Simulation summary

We ran DFT (LDA) on the (110) facet of Sc2RuSn (space group No. 123) (4.5 Å film) (remark: doubtful: it includes the strain energy of another functional's geometry) and found that its surface energy γ is 1.51 J m⁻².

We ran vdW-DF-cx on the (100) facet of Zn2NBr (space group No. 33) (6.2 Å film) and found that its computed Eg (direct) is 2.361 eV. Experimentally, bulk Zn2NBr (Pna21) has a band gap of 3.28 eV.